First-principles data

When Cd incorporated on the Ga sublattice (site 5 of 7) in Ga₇AlSb₈ (No. 8) (1/21 substitution) is calculated with HSE06, the calculated largest gap near EF is 0.599 eV and the calculated HOMO-LUMO gap is 0.000 eV. When neutral Ga on the Al site (site 3 of 3) in InGa₃Al₄As₈ (No. 5) (32-atom supercell) is calculated with HSE06, the calculated largest gap near EF is 1.615 eV and the calculated HOMO-LUMO gap is 1.615 eV. When Li₂UMo₂O₁₀ (No. 2) is calculated with HSEsol, the calculated largest gap near EF is 4.601 eV and the calculated HOMO-LUMO gap is 4.601 eV. When neutral Sb on the As site in In₄AsSb₃ (No. 121) (32-atom supercell) is calculated with PBE0, the calculated largest gap near EF is 0.833 eV and the calculated HOMO-LUMO gap is 0.833 eV. When NaBrF₂ (No. 194) is calculated with HSE06, the calculated largest gap near EF is 3.107 eV and the calculated HOMO-LUMO gap is 3.107 eV. When Nb substituting for W in triclinic CuWO4 (P-1) (1 in 4) is calculated with HSE06 (remark: not the ground state; doubtful), the calculated largest gap near EF is 1.273 eV. Experimentally, undoped CuWO4 (P-1) has a band gap of 2.3 eV. We ran PBE0-1/3 on Te substituting for S (site 2 of 3) in TiS3 (P21/m) (1 in 24) and found that its calculated largest gap near EF is 2.355 eV and its calculated HOMO-LUMO gap is 2.355 eV. When undoped TiS3 (P21/m) is measured, the band gap is 0.9 eV (77 K, photocurrent spectroscopy). When Bi incorporated on the Sn sublattice in Ag₂CdSnS₄ (No. 121) (1/4 substitution) is calculated with HSE06, the calculated largest gap near EF is 0.823 eV and the calculated HOMO-LUMO gap is 0.000 eV. We ran HSE06 on Bi incorporated on the Se sublattice (next to 4 Zn) in HgZn₃Se₂Te₂ (No. 156) (1/8 substitution) and found that its calculated largest gap near EF is 0.722 eV and its calculated HOMO-LUMO gap is 0.000 eV. When P incorporated on the S sublattice (site 2 of 3) in Ga₆Al₂Se₅S₃ (No. 156) (1/9 substitution) is calculated with vdW-DF, the calculated largest gap near EF is 0.648 eV and the calculated HOMO-LUMO gap is 0.062 eV. We ran revTPSS on KTlTeSe₄ (No. 8) and found that its calculated largest gap near EF is 0.753 eV and its calculated HOMO-LUMO gap is 0.753 eV. We ran HSE06 on neutral K on the Rb site (site 1 of 3) in Rb₃KAg₂P₂ (No. 6) (32-atom supercell) and found that its calculated largest gap near EF is 1.836 eV and its calculated HOMO-LUMO gap is 1.836 eV.